DFT results

PBEsol gives ZrWN₂ (space group P4/mmm) (P = 3 GPa) a calculated energy band gap of 0.00 eV.
Stillinger-Weber (force field) predicts that Zn₆SeSTe₄ (space group P3) has a cell volume per atom of 25.9 Å3/atom.
LDA gives AlB₃N₂P₂ (space group Cm) a calculated energy band gap of 0.79 eV.
r²SCAN+D3(BJ)-ATM predicts that ordered Hf₀.₅Ti₀.₅O₂ (space group Pmc2₁) (under biaxial strain of +1.5% in the (100) plane) has a mean clamped-ion dielectric constant of 3.428 and a polarization-averaged long-wavelength refractive index of 1.851. Measurements on Hf0.5Ti0.5O2 (orthorhombic, Pbcn) find a refractive index of 2.2 (film, at 550 nm, annealed, XPS Hf:Ti 0.38:0.62).
PBE gives inverse spinel MgGa2O4 (space group Imma) (-2.4% uniaxial strain along [010], other dimensions held) (remark: doubtful) a reciprocal of the direction-averaged inverse hole effective mass of 0.890 m0.
PBEsol predicts that thorianite (ThO₂) (under biaxial strain of -2% in the (001) plane) has a softest optical mode frequency at q = 0 (negative if unstable) of 303.7 cm-1, a mean clamped-ion dielectric constant of 4.910, a polarization-averaged long-wavelength refractive index of 2.216 and a birefringence (n_e − n_o) of 0.038. In experiments on unstrained ThO2 (Fm-3m), the electronic permittivity is 4.7 (295 K, infrared ellipsometry). In experiments on unstrained ThO2 (thorianite, Fm-3m), the refractive index is 2.2 (at 589 nm).
PBEsol gives CaNi2Ge2 (space group I4/mmm) an electronic density of states near the Fermi level (within about 0.2 eV) of 0.615 states/eV per atom, a Drude ħω_p (rms average over x, y and z) of 5.330 eV, a Drude ħω_p (ab-plane component) of 5.329 eV, a c-axis Drude plasma frequency of 5.330 eV, a direction-averaged resistivity scaling figure of merit (ρ_0λ) of 9.525 10⁻¹⁶ Ω m² and a ρλ figure of merit for basal-plane transport of 8.836 10⁻¹⁶ Ω m².
PBEsol predicts that SnSiO4 (space group P-3m1) has a c33 of 224.3 GPa and a c44 of 14.12 GPa.